Calculated properties

At the HSE06 level, scheelite-type barium molybdate [#88] (ε_[100] = +2.4%, uniaxial) shows a computed direct band gap of 5.549 eV. Experimentally, unstrained BaMoO4 (scheelite, I41/a) has an optical gap of 4.3 eV (powder, solid-state synthesis at 900 C, crystallite size 154 nm, UV-Vis absorption). According to PBEsol, SnTeSe4 [#12] has a computed direct band gap of 0.583 eV. At the HSE06+D3 level, SeTe2 [#1] (+1% equibiaxial strain in (001)) shows a computed direct band gap of 1.310 eV, an energy relative to the unstrained structure of 0.811 meV per atom and an average of the two in-plane principal stresses (tension taken as positive) of 0.423 GPa. According to r2SCANh, trigonal selenium (ε_[0001] = +2%, uniaxial) has a computed direct band gap of 1.479 eV. Measurements on unstrained Se (P3221) find a smallest direct gap of 1.95 eV (at an unstated temperature). According to WC, tetragonal lanthanum niobate (+1.6% equibiaxial strain in (001)) has a computed direct band gap of 3.976 eV. Experiment gives LaNbO4 (C2/c) an optical gap of 4.35 eV (from a fit that allows for excitons, at an unstated temperature, by diffuse reflectance, on a powder). According to HSE06, Al2In2PAsSb2 [#8] (ε_[100] = -0.5%, uniaxial) has a computed direct band gap of 0.434 eV, an energy relative to the unstrained structure of 0.221 meV per atom and a uniaxial tensile stress (negative in compression) of -0.503 GPa. At the PBEsol level, YSc2In3S6 [#12] shows a computed direct band gap of 0.979 eV. At the HSE06 level, wolframite-type scandium niobate shows a computed direct band gap of 5.177 eV. As measured, it has an optical gap of 4.8 eV (from a fit with excitons, not a Tauc plot, at room temperature, by diffuse reflectance, on a powder).